How well do first-principles methods describe Sr2Ni(PO4)2 (P21/c)?

Volume. Calculations give 13.39 Å³/atom with r2SCAN+U. In the lab it is 13.19 Å³/atom (298 K, diffraction).